chalcopyrite-type CuPN₂ | r2SCAN | electronic permittivity by r2SCAN: 6.07
LaBO3 (Pnma) | r2SCAN | electronic permittivity by r2SCAN: 3.58
Cd3SiO5 (P-43m) | r2SCAN | electronic permittivity by r2SCAN: 4.39
MgCd2ZnTe4 (I-4) | r2SCAN | electronic permittivity by r2SCAN: 6.80
Ba₃PbF₈ (I4/mmm, No. 139) | r2SCAN | electronic permittivity by r2SCAN: 2.47
YScO₃ (Pnma, No. 62) | r2SCAN | electronic permittivity by r2SCAN: 4.35
CsGe3As3 (Pnma) | r2SCAN | electronic permittivity by r2SCAN: 9.90
Tl₂HgSiTe₄ (I-42m, No. 121) | r2SCAN | electronic permittivity by r2SCAN: 12.09
Sr₃Si₄P₆ (P2₁/m, No. 11) | r2SCAN | electronic permittivity by r2SCAN: 8.46
Cd₂Zn₂TeSe₃ (C2, No. 5) | r2SCAN | electronic permittivity by r2SCAN: 6.86
chalcopyrite CuGaTe₂ | r2SCAN | electronic permittivity by r2SCAN: 11.69; vs measured: electronic permittivity 8 (298 K, from refractive index squared)
Au₃PSe₄ (P-3m1, No. 164) | r2SCAN | electronic permittivity by r2SCAN: 4.86
AgMg₂AlSe₄ (I-42m, No. 121) | r2SCAN | electronic permittivity by r2SCAN: 5.04
RbCu₂Br₃ (Cmcm, No. 63) | r2SCAN | electronic permittivity by r2SCAN: 3.59
Ruddlesden-Popper Sr2TiO4 (I4/mmm) | r2SCAN | electronic permittivity by r2SCAN: 4.55; vs measured: electronic permittivity 4.5 (powder, infrared reflectivity fit)
Sr₄Ti₃O₁₀ (I4/mmm, No. 139) | r2SCAN | electronic permittivity by r2SCAN: 5.09; vs measured: electronic permittivity 4.7 (powder, infrared reflectivity fit)